Calculated properties

We ran PBEsol+DMFT on NbTiGe<sub>2</sub>Si<sub>2</sub> [#5] and found that its theoretical energy band gap is 0.00 eV.
Experimentally, Al3Ga2N5 (alloy, P63mc) has a band gap of 5.0 eV (film, 10 K, band-edge photoluminescence peak). We ran GW (G0W0@r2SCAN) on Al<sub>3</sub>Ga<sub>2</sub>N<sub>5</sub> [#160] and found that its theoretical energy band gap is 4.39 eV.
Experiment gives unstrained Ca3SiO (Imma) a band gap of 0.87 eV (powder, diffuse reflectance). When Ca3SiO [Imma] (-3.6% uniaxial strain along [010]) is calculated with ωB97X, the theoretical energy band gap is 3.76 eV.
When HgCd<sub>2</sub>MgTe<sub>4</sub> [#156] is calculated with HSE06, the theoretical energy band gap is 1.14 eV.
We ran LDA on AuCsC<sub>2</sub> [#123] and found that its theoretical energy band gap is 1.54 eV.
We ran PBEsol0 on Rb2TlAsO4 [Imm2] and found that its theoretical energy band gap is 5.56 eV.
We ran LDA on δ-Al<sub>3</sub>Pd<sub>2</sub> (under 1.5 GPa) and found that its theoretical energy band gap is 0.00 eV.
We ran PBEsol on ScTiN [P-6m2] and found that its theoretical energy band gap is 0.00 eV.